Computed values

| compound | symmetry | case | method | result | experiment |
|---|---|---|---|---|---|
| ZrHf4Nb3N8 | R3m | at 10 GPa | LDA | lattice constant a 3.105 Å; lattice constant c 60.76 Å; density 11.74 g/cm³; mean distance to the nearest neighbour 2.184 Å; mean distance from the Hf site to its 6 nearest neighbours 2.190 Å | - |
| monoclinic tantalum vanadium oxide TaVO$_5$ | P2$_1$/m | -1% uniaxial strain along [100] | r²SCAN | lattice constant a 3.877 Å; lattice constant b 3.726 Å; lattice constant c 12.43 Å; density 5.767 g/cm³; mean distance to the nearest neighbour 1.814 Å; longest distance from Ta to its first shell of neighbours 2.241 Å | - |
| rhombohedral Al$_2$PAs | R3m | +0.75% biaxial strain in the (0001) plane | GGA-PBE | lattice constant a 4.001 Å; lattice constant c 19.39 Å; density 2.962 g/cm³; mean distance to the nearest neighbour 2.416 Å; shortest distance from As to its first shell of neighbours 2.463 Å; longest distance from As to its first shell of neighbours 2.479 Å | - |
| monoclinic hafnium titanium vanadium oxide Hf$_2$TiVO$_8$ | Cm | +3.6% biaxial strain in the (001) plane | GGA-PBEsol | lattice constant a 13.22 Å; lattice constant b 3.992 Å; lattice constant c 6.560 Å; density 5.878 g/cm³; mean distance to the nearest neighbour 1.895 Å; shortest distance from V to its first shell of neighbours 1.667 Å | - |
| cubic Cd$_3$Cr$_4$O$_6$F$_6$ | I-43m | - | PBE+U | lattice constant a 8.857 Å | - |
| orthorhombic iridium selenide Ir$_2$Se$_3$ | Pbcn | - | GGA-PBEsol | lattice constant a 8.883 Å; lattice constant b 6.319 Å; lattice constant c 6.446 Å; density 11.41 g/cm³; mean distance to the nearest neighbour 2.447 Å; shortest distance from Ir to its first shell of neighbours 2.436 Å | - |
| orthorhombic hafnium zirconium titanium oxide HfZrTi$_2$O$_8$ | C222 | +3% uniaxial strain along [010] | r²SCAN | lattice constant a 5.455 Å; lattice constant b 10.42 Å; lattice constant c 5.456 Å; density 5.285 g/cm³; mean distance to the nearest neighbour 1.990 Å; shortest distance from Hf to its first shell of neighbours 2.012 Å | - |
| SnGeSeTe | Pmc21 | -1% biaxial strain in the (100) plane | r2SCAN+rVV10 | lattice constant a 4.152 Å; lattice constant b 4.532 Å; lattice constant c 11.68 Å; density 6.015 g/cm³; mean distance to the nearest neighbour 2.645 Å; shortest distance from Se to its first shell of neighbours 2.506 Å | - |
| orthorhombic hafnium zirconium oxide Hf$_3$ZrO$_8$ | Amm2 | -0.5% uniaxial strain along [001] | GGA-PBE | lattice constant a 3.600 Å; lattice constant b 7.196 Å; lattice constant c 10.43 Å; density 9.276 g/cm³; mean distance to the nearest neighbour 2.068 Å; shortest distance from O to its first shell of neighbours 2.064 Å | - |
| orthorhombic AlInPSb | Pmm2 | - | GGA-PBEsol | lattice constant a 4.203 Å; lattice constant b 4.271 Å; lattice constant c 6.010 Å; density 4.533 g/cm³; mean distance to the nearest neighbour 2.522 Å | - |
| 3R-CuRhO$_2$ | - | -0.8% uniaxial strain along [1-100] | r²SCAN | lattice constant a 3.073 Å; lattice constant c 17.11 Å; density 7.033 g/cm³; mean distance to the nearest neighbour 1.887 Å; shortest distance from Cu to its first shell of neighbours 1.834 Å; longest distance from Cu to its first shell of neighbours 1.834 Å | unstrained CuRhO2 (R-3m): a = 3.08, c = 17.09 Å |
| monoclinic ruthenium arsenide RuAs$_4$ | P2$_1$/c | +2% biaxial strain in the (100) plane | GGA-PBE | lattice constant a 4.998 Å; lattice constant b 5.194 Å; lattice constant c 7.722 Å; density 6.739 g/cm³; mean distance to the nearest neighbour 2.478 Å; shortest distance from As to its first shell of neighbours 2.463 Å | - |